DFT results

Crystal & Space group & experiment & Method & Remark & E_f [eV per atom] \\
\hline
Cd4HgSe5 & P63mc, hexagonal & - & MACE-MPA-0+D3(BJ) (machine-learned potential) & - & -0.5 \\
Li6CuVF12 & R-3 & - & PBE+U & - & -2.9 \\
TaNbN2 & P-6m2, hexagonal & - & r²SCAN & doubtful: it includes the strain energy of another functional's geometry & -1.4 \\
Sn2TiTaO6 & Pmm2, orthorhombic & - & revTPSS & doubtful: it includes the strain energy of another functional's geometry & -2.2 \\
Ni3Au3InSn & Pmm2, orthorhombic & - & LAK & doubtful: it includes the strain energy of another functional's geometry & 0.3 \\
LaAgSb2 & P4/nmm, tetragonal & - & MACE-MPA-0 (machine-learned potential) & - & -0.8 \\
PtZnSe2 & C2/m, monoclinic & - & revPBE & doubtful: it includes the strain energy of another functional's geometry & -0.3 \\
MnTe & P63/mmc & formation enthalpy = -108.7 kJ/mol (powder, 298 K, EMF with liquid electrolyte) & r²SCAN & doubtful: it includes the strain energy of another functional's geometry & -0.5 \\
Sr2LaNbO6 & P4/mmm, tetragonal & - & GGA-PBEsol & doubtful: it includes the strain energy of another functional's geometry & -2.8 \\
Pt2Bi3P & P21, monoclinic & - & PET-OMAD-S (machine-learned potential) & - & -0.3 \\
LuPb2AsO6 & P4/mmm, tetragonal & - & revTPSS & doubtful: it includes the strain energy of another functional's geometry & -1.6 \\
Pt3Ni3Al2 & Pmmm, orthorhombic & - & DFT-LDA & doubtful: it includes the strain energy of another functional's geometry & -0.6 \\
GeSiO4 & P63mc, hexagonal & - & MACE-MPA-0 (machine-learned potential) & - & -2.3 \\
Li2VBiO6 & R3 & - & AM05 & - & -1.7 \\
KNaCrF5 & Cmcm & - & PBE+U & - & -3.0 \\
LuSi2TaO8 & I-4m2, tetragonal & - & r²SCAN+D3(BJ)-ATM & - & -3.3 \\